First-principles data

When trigonal RuRhCoAl [P3m1, #156] is calculated with PBEsol, the volume per atom is 12.9 Å3/atom.
We ran SevenNet-l3i5+D3(BJ) (machine-learned potential) on tetragonal Pb2TiSnO6 [P4/mmm, #123] and found that its volume per atom is 13.0 Å3/atom.
We ran r²SCAN on monoclinic ordered Ba0.25Sr0.75Ir [Pm, #6] and found that its volume per atom is 28.6 Å3/atom.
We ran r2SCAN+rVV10 on monoclinic germanium dioxide [C2/m, #12] and found that its volume per atom is 9.7 Å3/atom. As measured, GeO2 (P42/mnm) has a volume of 9.21 Å³/atom (diffraction).
When Cd4Te2SSe [Cm] is calculated with HSE06, the volume per atom is 31.1 Å3/atom.
When orthorhombic KY2MnO5 [Immm, #71] is calculated with SevenNet-0 (machine-learned potential), the volume per atom is 13.9 Å3/atom.
When cubic Fe7Co [Fm-3m, #225] is calculated with r²SCAN (remark: doubtful), the volume per atom is 11.9 Å3/atom.
We ran r2SCAN+D3(BJ) on monoclinic CaSb2O4 [C2/m, #12] and found that its volume per atom is 16.4 Å3/atom.